[r²SCAN] L12 Fe3Pt (Pm-3m), -2.4% biaxial strain in the (110) plane: atomic volume = 13 Å³/atom [lab value: unstrained Fe3Pt (Pm-3m): volume = 14.49 Å³/atom (diffraction)]
[r²SCAN] NbSn₂ (I4/mmm): atomic volume = 21 Å³/atom [lab value: NbSn2 (Fddd): volume = 22.19 Å³/atom (diffraction)]
[OFR2] TaNb2Pd6Al3 (Cmmm): atomic volume = 15 Å³/atom
[GGA-PBEsol] CoNi₄Ru₃ (P4/mmm): atomic volume = 12 Å³/atom